{"compound": "Mn3GeN", "space_group": "Cmcm", "method": "DFT (PBE)", "largest atomic moment [μB]": 2.26, "magnetisation [T]": 0.45, "size of the spin polarisation at Fermi level [%]": 14, "experimental value": "Mn3GeN (T4 tetragonal, I4/mcm): saturation moment per atom 0.158 μB (approximate, extrapolated to 0 K and infinite field)"}
{"compound": "BeB2N2", "space_group": "R-3m", "method": "r2SCAN meta-GGA", "density [g/cm³]": 3.19, "cohesive energy [eV/atom]": 5.77}
{"compound": "CLu2N2O2", "space_group": "P-3m1", "method": "HSE06 hybrid DFT", "calculated least direct gap [eV]": 5.16}
{"compound": "L21 GaNi2Ta", "method": "r2SCAN meta-GGA", "calculated band gap [eV]": 0.00}
{"compound": "Gd2Sn", "space_group": "P6_3/mmc", "method": "r2SCAN meta-GGA", "density [g/cm³]": 8.46, "energy above competing phases [meV/atom]": 1, "cohesive energy [eV/atom]": 4.52, "states at Fermi level [per eV per atom]": 0.17}
{"compound": "thallium monofluoride", "space_group": "P6_3/mmc", "method": "DFT (PBE)", "volume [Å³ per atom]": 23.0, "experimental value": "TlF (Pma2): volume 20.52 Å³/atom (diffraction)"}
{"compound": "FeLi2N3Sr3", "space_group": "Pmmm", "method": "r2SCAN meta-GGA", "volume [Å³ per atom]": 18.1}
{"compound": "O3SbTa", "space_group": "P-1", "method": "HSE06 hybrid DFT", "calculated least direct gap [eV]": 2.08}
{"compound": "α-gallium germanium telluride", "method": "DD-RSH-CAM with spin-orbit coupling", "calculated band gap [eV]": 0.95}
{"compound": "Be2N3P", "space_group": "Imm2", "method": "r2SCAN meta-GGA", "magnetic moment [μB per atom]": 0.00}
{"compound": "CsSb2Se4", "space_group": "P-1", "method": "HSE06 hybrid DFT", "calculated band gap [eV]": 1.74}
{"compound": "AsCoFeMn", "space_group": "I4_1/amd", "method": "r2SCAN meta-GGA", "largest atomic moment [μB]": 3.81, "magnetisation [T]": 0.00, "size of the spin polarisation at Fermi level [%]": 0.0, "lead of parallel spins over the best other order [meV per magnetic atom]": -32}